DFT results

CuAu-ordered silver indium sulfide by vdW-DF -> atomic volume 27 Å^3/atom [lab value: AgInS2 (R-3m): volume 19.76 Å³/atom (diffraction)]
tetragonal SrPtGe3 (No. 107), at 5 GPa by N12 -> near-Fermi-level density of states (DOS, window half-width ≈ 0.2 eV) 0.305 states/eV per atom